Calculated properties

According to DFT-LDA, Sn2Ge2SeS (space group P4mm) has a formation energy from the elements of -0.08 eV/atom.

According to BLYP, Hg2SSe (space group P3m1) has an average volume per atom of 30.9 Å³/atom.

According to PET-OMat-S (machine-learned potential), Au4Ag5Sn3 (space group P3m1) (-2.4% biaxial strain in the (0001) plane) has a strain energy Es of 7.709 meV/atom and a mean biaxial stress (tension positive) of -2.584 GPa.

According to PET-OMat-S+D3(BJ) (machine-learned potential), B2NP (space group P-6m2) has a formation energy from the elements of 0.15 eV/atom.

Experimentally, SnO (romarchite, P4/nmm) has a formation enthalpy of -285.8 kJ/mol. According to rev-vdW-DF2, SnO (space group Pmn21) has a formation energy from the elements of -1.37 eV/atom.

When unstrained CuO (C2/c) is measured, the volume is 9.85 Å³/atom (diffraction). At the LAK level, cupric oxide (space group P4_2/mmc) (uniaxial strain ε = +2.4% along [001]) shows an average volume per atom of 11.3 Å³/atom.

At the DFT (PBE) level, NaBaLaTeO6 (space group F-43m) shows an average volume per atom of 14.1 Å³/atom.

At the PW91 level, the Au-Ni-Sn compound AuNi2Sn (space group Amm2) shows an average volume per atom of 15.5 Å³/atom.

Experiment gives unstrained Li2CoCl4 (low temperature orthorhombic, Cmmm) an ordered moment of 2.19 μB (for Co, 3.5 K, neutron powder diffraction). At the r2SCANh level, Li2CoCl4 (space group Cmmm) (+1% uniaxial strain along [010]) shows a maximum local spin moment of 2.644 μ_B.

At the CHGNet 0.3.0 (machine-learned potential) level, L12 NbRu3 (space group Pm-3m) (-1.6% biaxial strain in the (001) plane) (remark: without LO-TO splitting) shows a top zone-centre optical mode of 129 cm⁻¹.

At the SevenNet-l3i5 (machine-learned potential) level, Mg5Zn2O7 (magnesium zinc oxide) (space group R-3m) (uniaxial strain ε = +4.5% along [11-20]) shows an average volume per atom of 10.0 Å³/atom.

According to DFT (PBE), Ge6Sn2Se7Te (space group Pm) (+1.5% biaxial strain parallel to (001)) has a computed E_gap of 0.35 eV.

According to GFN1-xTB (tight binding), WMoS3Se (space group P3m1) ((0001) plane strained biaxially by +2%, remaining dimensions unchanged) has a hole conductivity effective mass (directional harmonic mean) of 0.676 m0, a strain energy Es of 8.863 meV/atom and a mean biaxial stress (tension positive) of 3.868 GPa.

In the lab, Ge (Fd-3m) shows a highest zone-centre phonon of 300 cm⁻¹ (at room temperature, by Raman spectroscopy, on intrinsic Ge). At the GFN1-xTB (tight binding) level, ST12 germanium (uniaxial strain ε = +2.4% along [110]) (remark: without LO-TO splitting) shows a top zone-centre optical mode of 209 cm⁻¹.

At the PBE+D3(BJ) level, a sheet of ordered InSe0.5S0.5 (remark: doubtful) shows an electron affinity of 4.54 eV.

At the DFT (r2SCAN) level, Ga6P2AsSb3 (space group Pm) (-2.4% biaxial strain parallel to (001)) (remark: doubtful: so small a gap may close between the k-points) shows a computed E_gap of 0.02 eV.

At the SCAN level, Hf8Al2C3N3 (space group P3m1) (remark: doubtful: it includes the strain energy of another functional's geometry) shows a formation energy from the elements of -1.30 eV/atom.

According to hybrid DFT (HSE06), LuYO3 (space group P3m1) has a computed Eg (direct) of 6.094 eV.

At the PET-OMAD-S+D3(BJ) (machine-learned potential) level, CdI2-type hafnium disulfide (shear strain of +1.12% between the [1-100] and [11-20] directions) shows a strain energy Es of 0.442 meV/atom and a shear stress component of 0.636 GPa.

According to DFT (PBE), TbFe2RhGe2 (space group Cmmm) has an average volume per atom of 15.8 Å³/atom.

At the DFT (PBEsol) level, AgZn2GaO4 (silver zinc gallium oxide) (space group P2/m) (uniaxial strain ε = +1.2% along [001]) shows an average volume per atom of 11.3 Å³/atom.

According to DFT (r2SCAN), Ga2AlAs2Sb (space group P3m1) (uniaxial strain ε = +1% along [11-20]) (remark: without LO-TO splitting) has a top zone-centre optical mode of 335 cm⁻¹.

According to DFT (PBEsol), CaSn3Se2S2 (space group P4/mmm) (-2% biaxial strain parallel to (001)) has a cell length a of 5.716 angstrom, a c of 5.867 angstrom, a volumetric mass density of 5.355 g/cm3, a mean NN distance of 2.858 angstrom, a shortest Ca–neighbor distance in the first coordination shell of 2.858 angstrom and a longest Ca bond length in the first coordination shell of 2.933 angstrom.

At the DFT-LDA level, CuAu-I ordered In0.5Ga0.5As shows a c44 of 44.32 GPa, a polycrystalline Poisson's ratio ν (Hill average) of 0.284, an empirically predicted hardness HV of 5.107 GPa, a longitudinal sound velocity vl (polycrystalline) of 4.465 km/s, a vt (polycrystal) of 2.454 km/s and a ΘD (elastic) of 279.6 K.

At the PET-OMAD-S (machine-learned potential) level, B2 PtAl (space group Pm-3m) (-0.75% biaxial strain parallel to (001)) shows a strain energy Es of -0.302 meV/atom and a mean biaxial stress (tension positive) of 0.333 GPa.

According to DFT (r2SCAN), BaSrZr2O6 (space group Cmcm) (-1.6% biaxial strain in the (001) plane) has a cell length a of 8.170 angstrom, a lattice parameter b of 8.232 angstrom, a c of 8.412 angstrom, a volumetric mass density of 5.910 g/cm3, a mean NN distance of 2.205 angstrom and a shortest O–neighbor distance in the first coordination shell of 2.072 angstrom.

At the AM05 level, ordered Hf0.25Zr0.75O2 (space group Amm2) shows a computed Eg (direct) of 4.200 eV.

According to MACE-MPA-0 (machine-learned potential), the Mn-Fe-Co-Ni compound MnFeCo3Ni3 (space group R-3m) has a c44 of 80.70 GPa.

At the rVV10 level, ordered Si0.5Ge0.5 (space group I-4m2) shows a density of electronic states g(E) within roughly 0.2 eV on either side of the Fermi level of 0.379 states/eV per atom and a Fermi velocity averaged over the Fermi surface of 13.10 10⁵ m/s.

At the DFT (r2SCAN) level, Cs2Cr2Sb2O7 (space group C2/m) shows a magnetization M of 0.00 μB per atom.

At the DFT (PBE) level, PbHgSSe (space group Pmm2) shows a formation energy from the elements of -0.25 eV/atom.

According to LAK, Pb4SnSe5 (space group I4/mmm) (+2% biaxial strain in the (001) plane) has a strain energy Es of 8.448 meV/atom and a mean biaxial stress (tension positive) of 2.078 GPa.